Compound, Symmetry, System, Method, Remark, Ionization potential [eV], measured
monoclinic hafnium(IV) oxide, -, "(010) surface plane, 10.4 Å thin film", HSE06 hybrid DFT, doubtful: the cell's symmetry or starting geometry may have kept it from a lower structure, 4.7, -
trigonal ScGe2SbS5, No. 156, "sheet, number of layers: 1", r2SCAN+rVV10, doubtful, 6.5, -
rhombohedral NaTaN2, No. 166, "(11-20) surface plane, 7.8 Å thin film", r2SCAN meta-GGA, -, 3.8, -
rhombohedral cadmium tin diarsenide, No. 166, "(11-20) surface plane, 4.0 Å thin film", optB88-vdW, -, 5.3, -
wurtzite cadmium monosulfide, -, "(10-10) surface plane, 14.3 Å thin film", r2SCAN+D4, -, 6.2, CdS (P63mc): ionisation energy = 7.26 eV (photoemission)
BiTeCl, P63mc, "sheet, 2 layers", PBE+D3(BJ), doubtful, 5.0, -
baddeleyite-type titanium(IV) oxide, -, "(010) surface plane, 9.7 Å thin film", RPBE, -, 3.7, TiO2 (phase not stated): ionisation energy = 7.3 eV
monoclinic gallium orthoniobate, No. 12, "(110) surface plane, 7.2 Å thin film", GGA-PBE, -, 7.4, -